First-principles data

1. cubic ZrBaO3 [#221]: PBEsol (remark: without LO-TO splitting) ω_max(Γ) 500 cm-1; vs expt.: highest zone-centre phonon 520 cm⁻¹ (cubic perovskite, ceramic, IR spectroscopy)
2. Ti3AlN [Pm-3m], +1% uniaxial strain along [110]: PBEsol (remark: without LO-TO splitting) ω_max(Γ) 668 cm-1
3. zinc-blende HgTe, at a pressure of 4 GPa: Stillinger-Weber (force field) (remark: without LO-TO splitting) ω_max(Γ) 185 cm-1; vs expt.: HgTe (zinc blende, F-43m): highest zone-centre phonon 116 cm⁻¹ (film, 1.5 K, resonant Raman scattering)
4. monoclinic GeSi2 [#12], [100] axis strained uniaxially by +3.6%: Tersoff (force field) (remark: without LO-TO splitting) ω_max(Γ) 507 cm-1
5. trigonal SnMoSi [#153]: PBEsol (remark: without LO-TO splitting) ω_max(Γ) 334 cm-1
6. cubic RuLa2SbO6 [#225]: SevenNet-0 (machine-learned potential) (remark: without LO-TO splitting) ω_max(Γ) 539 cm-1
7. FeSe, two-dimensional (2D) nanosheet, biaxial strain ε_∥ = +0.5%: MACE-MPA-0 (machine-learned potential) (remark: without LO-TO splitting) ω_max(Γ) 276 cm-1
8. WO3 [Pm-3m], -2% biaxial strain in the (110) plane: PET-OMAD-S (machine-learned potential) (remark: without LO-TO splitting) ω_max(Γ) 670 cm-1
9. tetragonal CdKSb [#129]: r2SCAN (remark: without LO-TO splitting) ω_max(Γ) 146 cm-1
10. HfZrNb2O8 [Pm]: SevenNet-l3i5 (machine-learned potential) (remark: doubtful: it relaxed to a cell whose proportions differ from the given one's by over 8%; without LO-TO splitting) ω_max(Γ) 616 cm-1
11. cubic SnPd2Li [#225]: PBE (remark: without LO-TO splitting) ω_max(Γ) 340 cm-1
12. monoclinic PtZrSe4 [#10]: SevenNet-0+D3(BJ) (machine-learned potential) (remark: without LO-TO splitting) ω_max(Γ) 206 cm-1
13. L12 Co3Ta: r2SCAN (remark: without LO-TO splitting) ω_max(Γ) 276 cm-1
14. α′-Ag3In [Pm-3m]: PET-OMAD-S (machine-learned potential) (remark: without LO-TO splitting) ω_max(Γ) 158 cm-1
15. tetragonal ordered Sn0.1Si0.4Ge0.5 [#119], -2.4% isotropic strain within the (001) plane: GFN1-xTB (tight binding) (remark: without LO-TO splitting) ω_max(Γ) 359 cm-1
16. tetragonal NiCo2Fe [#139]: EAM (force field) (remark: without LO-TO splitting) ω_max(Γ) 312 cm-1
17. Zn2HfGeO6 [R3]: PBE (remark: without LO-TO splitting) ω_max(Γ) 717 cm-1
18. cubic CdKF3 [#221], in the KZnF3 lattice: PBE (remark: without LO-TO splitting) ω_max(Γ) 670 cm-1
19. orthorhombic ordered Ta0.5Nb0.5P [#44]: PBE (remark: without LO-TO splitting) ω_max(Γ) 395 cm-1
20. orthorhombic GaIn2PSb2 [#44]: PBE (remark: without LO-TO splitting) ω_max(Γ) 288 cm-1
21. trigonal CuAg2ClBr2 [#156]: PET-OMat-S (machine-learned potential) (remark: without LO-TO splitting) ω_max(Γ) 169 cm-1
22. hexagonal CdS: LDA (remark: without LO-TO splitting) ω_max(Γ) 320 cm-1; vs expt.: CdS (F-43m): highest zone-centre phonon 246 cm⁻¹ (film, 4.1 nm, 100 K, in situ resonant Raman)
23. trigonal Zn2CdMg3Se6 [#156], +2.25% shear, axes [1-100] and [0001]: PBE (remark: without LO-TO splitting) ω_max(Γ) 314 cm-1
24. orthorhombic PbGe7 [#38]: PET-MAD-S 1.6 (machine-learned potential) (remark: without LO-TO splitting) ω_max(Γ) 270 cm-1